DFT results

NiAs-type SnAu
functional: optB86b-vdW
a-axis length: 4.365 Å
unit cell dimension c: 5.633 Å
experiment: a = 4.323, c = 5.517 Å (δ)

InBiBa$_{2}$S$_{5}$ [#36]
functional: HSE06
E$_{f}$: -1.4 eV atom⁻¹

tetragonal zircon BiVO4 [I41/amd]
functional: r2SCAN+rVV10
isotropic modulus of rigidity: 37.4 GPa
isotropic Young's modulus: 102 GPa
ν$_{iso}$: 0.369
c$_{11}$: 218 GPa
c$_{12}$: 48.3 GPa
c$_{13}$: 93.5 GPa

chalcopyrite AgAlSe2 [I-42d]
functional: r2SCANh
E$_{f}$: -0.8 eV atom⁻¹

Ti$_{3}$Na$_{2}$O$_{7}$ [#11]
functional: BLYP
V/N: 13 Å³ per atom
experiment: volume = 12.16 Å³/atom (diffraction)

rhombohedral S [#148]
functional: r2SCAN+rVV10
cohesive energy (E$_{c}$): 3.04 eV atom⁻¹
experiment: S (Fddd): cohesive energy = 2.88 eV per atom (heat of sublimation)

orpiment (As$_{2}$S$_{3}$)
functional: vdW-DF2
V/N: 28 Å³ per atom
experiment: volume = 23.38 Å³/atom (diffraction)

perovskite ScLaO$_{3}$
functional: revTPSS
E$_{f}$: -3.6 eV atom⁻¹

BaTe4O9 [C2/c]
functional: HSE06+D3
E$_{f}$: -1.4 eV atom⁻¹

Heusler Pd2HfAl [Fm-3m]
functional: LAK
longitudinal elastic wave velocity: 4.24 km s⁻¹
transverse elastic wave velocity: 1.54 km s⁻¹
Debye temperature (Θ$_{D}$): 203 K
experiment: Debye temperature = 177 K (cubic Heusler, calorimetric, heat capacity)

delafossite InAgO$_{2}$
functional: B3LYP
E$_{f}$: -1.2 eV atom⁻¹

Heusler MnCo$_{2}$Si [#225]
functional: OFR2
a-axis length: 5.565 Å
experiment: a = 5.64 Å (L2_1 Heusler, powder X-ray diffraction)